First-principles data

Sc5Sn3 in P63/mcm
functional: r²SCAN+rVV10
cell parameter a: 8.400 Å
unit-cell edge length c: 6.066 Å
measured: a = 8.35, c = 6.055 Å (diffraction)

PdPb2 in I4/mcm
functional: MS2
volume per atom: 22.7 Å³ per atom
measured: volume 22.95 Å³/atom (diffraction)

BaEr2ZnO5 in Pnma
functional: r²SCAN+D4
cell parameter a: 12.193 Å
cell length b: 5.650 Å
unit-cell edge length c: 6.982 Å
measured: a = 12.262, b = 5.681, c = 7.032 Å (diffraction, on the paper's own axes)

scheelite-type PbMoO4
functional: HSEsol
remark: without LO-TO splitting
highest-frequency Γ mode without LO–TO splitting: 926 cm^-1
measured: highest zone-centre phonon 866 cm⁻¹ (powder, Raman)

CsErZnTe3 in Cmcm
functional: revTPSS
cell parameter a: 4.354 Å
cell length b: 17.202 Å
unit-cell edge length c: 11.506 Å
measured: a = 4.36, b = 16.706, c = 11.534 Å (153 K, diffraction, on the paper's own axes)

delafossite LaCuO2 in R-3m
functional: revTPSS
volume per atom: 18.1 Å³ per atom
measured: volume 18.10 Å³/atom (diffraction)

V in Im-3m
functional: revPBE
shear modulus (isotropic average): 36.0 GPa
isotropic Young's modulus: 101 GPa
ν_iso: 0.404
elastic constant C11: 257 GPa
elastic constant C12: 136 GPa
elastic constant C13: 136 GPa
measured: shear modulus 46.7 GPa (A2), Young's modulus 130 GPa (293 K), Poisson's ratio 0.358, C11 228.7 GPa (cubic, single crystal, 300 K), C12 119 GPa (single crystal, 300 K)

zircon-type YbPO4
functional: DFT-PBE
remark: the same as without the splitting, since it is a metal in PBE
highest phonon frequency as q → 0 including the nonanalytic term: 1002 cm^-1

scheelite-type SrMoO4
functional: HSE06+D3
remark: without LO-TO splitting
highest-frequency Γ mode without LO–TO splitting: 942 cm^-1
measured: highest zone-centre phonon 886 cm⁻¹ (powder, FT-Raman)

scheelite SrWO4
functional: DFT (LDA)
remark: the highest polar mode's
transverse optical phonon frequency at the Γ point: 808 cm^-1

beta-GeS2 in P21/c
functional: r²SCAN+D3
volume per atom: 25.9 Å³ per atom
measured: volume 25.78 Å³/atom (diffraction)

KBaB5O9 in P21/c
functional: vdW-DF3-opt2
cell parameter a: 6.689 Å
cell length b: 14.449 Å
unit-cell edge length c: 8.378 Å
β: 104.67 deg